antifluorite diberyllium boride / rev-vdW-DF2 / unit cell dimension a: 4.564 Å; vs observed: a = 4.67 Å (cubic)
lead copper oxide (PbCu2O2) in C2/c, no. 15 / SCAN / atomic volume: 14.9 Å^3/atom; vs observed: volume 15.08 Å³/atom (diffraction)
rhodium triantimonide (RhSb3) in Im-3, no. 204 / BLYP / unit cell dimension a: 9.576 Å; vs observed: a = 9.229 Å
potassium tantalate (KTaO3) in Pm-3m, no. 221 / BLYP (remark: the highest of several) / zone-center LO phonon frequency: 741 1/cm
B2 ScRu / HSE06 / unit cell dimension a: 3.188 Å; vs observed: a = 3.203 Å (experimental lattice constant quoted from earlier work)
hcp Gd in P63/mmc / optB88-vdW / compression modulus: 37 GPa; vs observed: bulk modulus 37.9 GPa (hexagonal)
thenardite (sodium sulfate) / PBE / heat of formation: -1.80 eV atom⁻¹; vs observed: formation enthalpy -1387 kJ/mol, or -2.054 eV/atom (thenardite)
tetraindium triselenide (In4Se3) in Pnnm, no. 58 / BEEF-vdW / longitudinal acoustic velocity (vL): 2.73 km/s / transverse acoustic velocity: 1.58 km/s / Debye temperature θD: 165 K; vs observed: longitudinal speed of sound 3.15 km/s (polycrystal, ultrasonic measurement), transverse speed of sound 1.81 km/s (polycrystal, ultrasonic measurement), Debye temperature 198 K (from elastic constants, ultrasonic pulse-echo)